r2SCAN+U gives NaMnCl₃ in R3c, #161 a mean atomic volume of 23.0 Å3/atom. In experiments on NaMnCl3 (R-3), the volume is 23.36 Å³/atom (diffraction).

r2SCAN+rVV10 predicts that Se₂S₁₀ in Pnnm, #58 has a mean atomic volume of 26.4 Å3/atom.

DFT-r2SCAN gives Y₂Fe₆Co₉Ni₂ in R-3m, #166 a mean atomic volume of 13.0 Å3/atom.

r2SCAN+rVV10 predicts that CsCu₂Se₂ in C2/m, #12 has a mean atomic volume of 23.6 Å3/atom.

r2SCAN+rVV10 predicts that ordered In₀.₅Al₀.₅Te in I4/mcm, #140 has a mean atomic volume of 30.3 Å3/atom.

DFT-r2SCAN predicts that Li₂NbO₂F in P6₃/mmc, #194 has a mean atomic volume of 9.1 Å3/atom.

DFT-PBE gives Y2Te3 in P-3m1 a mean atomic volume of 38.0 Å3/atom.

r2SCAN+U+rVV10 gives NbMoBr₆ in P-31m, #162 a mean atomic volume of 29.1 Å3/atom.

DFT-r2SCAN gives Li₄Cd₆Se₅S₃ in P-4m2, #115 a mean atomic volume of 24.0 Å3/atom.

r2SCAN+D4 predicts that H₂S₃Cl₃F₃ in P1, #1 (NM calculation) has a mean atomic volume of 18.7 Å3/atom.

r2SCANh gives Li2SO4 in I-42m a mean atomic volume of 10.5 Å3/atom. Measurements on Li2SO4 (P21/c) find a volume of 11.70 Å³/atom (diffraction).

r2SCAN+U predicts that Ba2U2ZrO10 in I4/mmm (no spin) has a mean atomic volume of 14.8 Å3/atom.

DFT-r2SCAN predicts that ThSc₂Hf₆ in C2/m, #12 (NM calculation) has a mean atomic volume of 23.7 Å3/atom.

r2SCAN+rVV10 gives K₃Au₃Bi₂ in C2/m, #12 a mean atomic volume of 32.9 Å3/atom.

r2SCAN+rVV10 predicts that Zn₃In₂S₆ in P3m1, #156 (NM calculation) has a mean atomic volume of 21.1 Å3/atom. In the lab, Zn3In2S6 (P3m1) shows a volume of 22.29 Å³/atom (diffraction).

rev-vdW-DF2 gives Zr2BrCl in P3m1 a mean atomic volume of 23.2 Å3/atom.

r2SCAN+rVV10 predicts that BiSnI2 in R-3m has a mean atomic volume of 39.8 Å3/atom.

r2SCAN+rVV10 gives LaCmBr₆ in R3, #146 a mean atomic volume of 37.8 Å3/atom.

r2SCAN+rVV10 predicts that Cs₂AgHgCl₆ in I4/mmm, #139 has a mean atomic volume of 29.0 Å3/atom.

DFT-PBE predicts that K₂PdO₂ in Immm, #71 has a mean atomic volume of 16.9 Å3/atom.

DFT-r2SCAN gives LuPb₂ in Immm, #71 a mean atomic volume of 28.1 Å3/atom. Experimentally, LuPb2 (I4/mmm) has a volume of 30.03 Å³/atom (diffraction).

HSE06+D3 gives SrMg₂N₂ in P-3m1, #164 a mean atomic volume of 13.6 Å3/atom.

DFT-r2SCAN gives SrMgMnN₂ in P-3m1, #164 a mean atomic volume of 14.1 Å3/atom.

DFT-r2SCAN predicts that Sr₃NiRu₂O₉ in C2/c, #15 has a mean atomic volume of 12.0 Å3/atom.